Calculated properties

Calculations on ZrNbF6 (space group I4/mmm) with MACE-MPA-0 (machine-learned potential) yield a volume of 19.2 Å³ per atom.

With MACE-MPA-0 (machine-learned potential), we obtain for CuInSn2O6 (space group Pmm2) (-1.2% uniaxial strain along [001]) a volume of 14.5 Å³ per atom.

As measured, Cr3Si (Pm-3n) at ambient pressure has a volume of 11.81 Å³/atom (diffraction). Calculations on Cr3Si (trichromium silicide) (space group Pm-3n) (at 8 GPa) with DFT (PBE) yield a volume of 11.2 Å³ per atom.

Experimentally, unstrained WS2 (P63/mmc) has a volume of 17.68 Å³/atom (diffraction). With PBE+D3(BJ), we obtain for WS2 (tungsten(IV) sulfide) (space group P6_3/mmc) (+2% biaxial strain in the (0001) plane) a volume of 18.0 Å³ per atom.

Calculations on HfTiS4 (space group P-4m2) with revPBE yield a volume of 19.8 Å³ per atom.

Experiment gives WO3 (P4/nmm) a volume of 13.83 Å³/atom (diffraction). With PET-OMAD-S (machine-learned potential), we obtain for WO3 (space group P4/nmm) a volume of 13.9 Å³ per atom.

With DFT (PBE), we obtain for TaSiC2 (space group P3m1) a volume of 12.4 Å³ per atom.

Calculations on Sn2Pb3Si3 (space group R3m) (+1% biaxial strain in the (0001) plane) with DFT (PBE) yield a volume of 32.9 Å³ per atom.